Compound & Space group & System & Functional & Remark & Mean atomic volume [Å³/atom] & experiment \\
\hline
AgHfLaN & Cmcm, orthorhombic & - & r2SCAN meta-GGA & - & 19 & - \\
Ga$_3$U & Pm$\bar{3}$m, cubic & - & HISS & - & 19 & volume 19.16 Å³/atom (diffraction) \\
WRh2Al & P4/mmm & - & DFT (PBEsol) & - & 14 & - \\
C10H18Br2N4S2Sn & P-1 & at 3 GPa & r²SCAN+D3(BJ)-ATM & - & 10 & C10H18Br2N4S2Sn (P-1) at ambient pressure: volume 11.75 Å³/atom (293 K, diffraction) \\
Cd3HgS4 & Amm2 & +0.75% biaxial strain in the (010) plane & DFT (PBEsol) & - & 26 & - \\
Fe4Co3Mn & Pmmm & - & DFT (PBEsol) & doubtful & 10 & - \\
ordered FrZn$_{0.5}$Cd$_{0.5}$As & P$\bar{6}$m2, hexagonal & +0.5% biaxial strain in the (0001) plane & DFT (PBEsol) & - & 33 & - \\
Ga$_2$GeTe & Fdd2, orthorhombic & I-4 order & r2SCAN meta-GGA & - & 27 & - \\